Computed values

ordered ScGa0.5Al0.5O3 [P-6m2], -0.75% [1-100] uniaxial strain | GGA-PBEsol | CBM effective mass 0.55 m0
HfO8Si3 [Fmm2] | HSE06@PBE | calculated E_g^dir 6.549 eV
ordered MgHf0.5Zr0.5O3 [P4/mmm] | SevenNet-l3i5+D3(BJ) (machine-learned potential) | enthalpy of formation -2.6 eV atom⁻¹
MoS7SeTi3 [P3m1], +2.4% [11-20] uniaxial strain | PBE+D3(BJ) | a 3.275 Å | unit-cell edge length c 23.56 Å | D_calc 4.056 g/cm^3 | mean nearest-neighbour distance 2.422 Å | shortest S nearest-neighbour distance 2.386 Å | largest S–ligand distance in the first coordination shell 2.443 Å
LiNbO3 [C2/m] | GGA-PBEsol (remark: without LO-TO splitting) | ω_max(Γ) 751 1/cm; vs expt.: LiNbO3 (R-3): highest zone-centre phonon = 738 cm⁻¹ (powder, Raman scattering)
TaIrSi2 [Pmn21] | DFT-LDA | density of states within about 0.2 eV of the Fermi energy 0.408 states/eV per atom
InScGaAlS6 [R3] | SevenNet-0 (machine-learned potential) | G_VRH 25.40 GPa | VRH Young's modulus 68.69 GPa | C11 120.4 GPa | C12 67.75 GPa | C13 52.39 GPa | C33 114.0 GPa
ordered Sn0.3Si0.7 [R3m] | GGA-PBEsol (remark: without LO-TO splitting) | ω_max(Γ) 469 1/cm
CdCuS2 [P3m1] | AM05 | C13 52.98 GPa | C33 120.7 GPa | C44 11.07 GPa | ν_VRH 0.396 | longitudinal wave speed c_L in a polycrystal 4.234 km s⁻¹ | transverse sound velocity v_t of the polycrystalline aggregate 1.758 km s⁻¹
MoPt4Si6Zr [Pm], -0.75% [001] uniaxial strain | GGA-PBEsol | a 5.508 Å | length of lattice vector b 3.563 Å | unit-cell edge length c 9.283 Å | D_calc 10.35 g/cm^3 | mean nearest-neighbour distance 2.454 Å | shortest Si nearest-neighbour distance 2.403 Å
BaPbO2 [Pma2] | HSE06@PBE | calculated energy band gap 2.6 eV
AsBr4N2P [Cm] | PBE+D3(BJ) | average distance from the Br site to its first coordination shell 2.276 Å
Mn2NbO8Ti [Cmmm] | GGA-PBEsol (remark: not the ground state) | volume 10 Å³ per atom
ilmenite NaBiO3 [R-3] | GGA-PBE | volume 15 Å³ per atom; vs expt.: volume = 14.31 Å³/atom (diffraction)
La2Mn2O3Se2 [I4/mmm], -3% [100] uniaxial strain | DFT-LDA | largest local magnetic moment (spin contribution) 4.458 Bohr magnetons; vs expt.: unstrained La2Mn2O3Se2 (tetragonal layered, I4/mmm): ordered moment = 4.5 μB (for Mn, neutron powder diffraction)
V2TaWC4 [C2/m] | GGA-PBE (remark: doubtful: it includes the strain energy of another functional's geometry) | enthalpy of formation -0.4 eV atom⁻¹
FeNSe2Sr [P4/mmm] | GGA-PBEsol | magnetization M 0.3 μ_B/atom
rhombohedral double perovskite Ba2IrLaO6, +2.4% (0001) biaxial strain, out-of-plane dimension fixed | rSCAN | magnetization M 0.2 μ_B/atom
ordered Hf0.25Zr0.75O2 [P-4m2], -2.4% (001) biaxial strain, out-of-plane dimension fixed | GGA-PBEsol | calculated energy band gap 4.2 eV
2H-tungsten(IV) selenide, (0001) plane strained biaxially by -3.6% | PBE+D3(BJ) | minimum optical phonon frequency ω_min at the Γ point (imaginary modes negative) 28.32 1/cm
ordered Mg0.5Cd0.5S0.5Se0.5 [Pmm2], +1% [010] uniaxial strain | GGA-PBE | calculated E_g^dir 1.659 eV
Al2BN6Y3 [P3m1] | GGA-PBE | calculated E_g^dir 1.893 eV
C2PbZnZr4 [P-6m2] | GGA-PBEsol (remark: doubtful: it includes the strain energy of another functional's geometry) | enthalpy of formation -0.7 eV atom⁻¹
defect chalcopyrite zinc indium selenide | GGA-PBE | a 5.810 Å | unit-cell edge length c 11.77 Å | D_calc 5.105 g/cm^3 | mean nearest-neighbour distance 2.542 Å | shortest interatomic distance involving In 2.639 Å; vs expt.: a = 5.71 Å, density = 5.36 g/cm³ (direct experimental density, not x-ray)
B3 zinc monoxide | GGA-PBE | relative energy E_rel (reference: P42/mnm structure) -16.16 meV per atom
ordered AlP0.25As0.75 [Amm2] | GW (G₀W₀@PBE) | calculated energy band gap 1.9 eV
PVO4 [Cmmm] | DFT-LDA (remark: not the ground state) | enthalpy of formation -2.5 eV atom⁻¹
ordered GaAl0.5In0.5Se3 [Cm] | SevenNet-l3i5 (machine-learned potential) | minimum optical phonon frequency ω_min at the Γ point (imaginary modes negative) 35.51 1/cm
CuPt-ordered GaP0.5As0.5, (0001) plane strained biaxially by +1% | GGA-PBEsol (remark: without LO-TO splitting) | ω_max(Γ) 348 1/cm
ordered Zr0.25Ti0.75Si0.75Ge0.25 [Pm], (010) plane strained biaxially by -0.75% | PET-OMAD-S (machine-learned potential) | volume 15 Å³ per atom
8H-carborundum, (0001) plane strained biaxially by +1.5% | PBE+D2 | calculated energy band gap 1.7 eV; vs expt.: unstrained SiC (8H, P63mc): band gap = 2.86 eV (indirect, exciton gap)
Se [P3121] | DFT-LDA (remark: doubtful: it includes the strain energy of another functional's geometry) | relative energy E_rel (reference: P3221 structure) -0.06 meV per atom